Computed values

With SevenNet-0 (machine-learned potential), we obtain for GaSnO3 in P-31m an elastic constant C44 of 6.39 GPa, a Poisson's ratio (Hill average) of 0.378, a longitudinal speed of sound in a polycrystal of 4.757 km/s, a transverse speed of sound in a polycrystal of 2.105 km/s and an elastic Debye temperature of 284.7 K.

With DFT-r2SCAN, we obtain for Mn3AlTe6 in Pm a density of states within about 0.2 eV of the Fermi level of 0.427 states/eV per atom, a spin polarisation near the Fermi level of 49.16 % and a largest spin moment on one atom of 3.837 μB.

With DFT-PBEsol, we obtain for HgCd6S3Se4 in R3m (remark: doubtful) a density of states within about 0.4 eV of the Fermi level of 0.310 states/eV per atom.

Calculations on CdTe (cadmium(II) telluride) in Pnma with r²SCAN+D3(BJ) yield a bulk modulus of 18 GPa. Measurements on CdTe (F-43m) find a bulk modulus of 42.4 GPa.

With OFR2, we obtain for Ti2CSb in P6_3/mmc a volume of 14.7 Å³ per atom.

Calculations on PuSe2 (plutonium diselenide) in P4/nmm ((001) biaxial strain, ε = +1%) with DFT-PBEsol yield a computed band gap of 0.00 eV.

With DFT (LDA), we obtain for ScPtCo2 in P4/mmm (90° magnetic spiral) a net magnetic moment of 0.00 μB per atom.

Calculations on NaAg3SnTe4 in P-43m with sX-LDA yield a computed band gap of 0.18 eV.